Ni3(SeO3)3·H2O (P-1): theory against experiment

Curie-Weiss temperature
- calculated, r2SCAN+U: -44 K
- experiment: -85 K (from a fit above 100 K, by magnetic susceptibility)

Volume
- calculated, r2SCAN+U: 12.29 Å³/atom
- experiment: 12.18 Å³/atom (diffraction)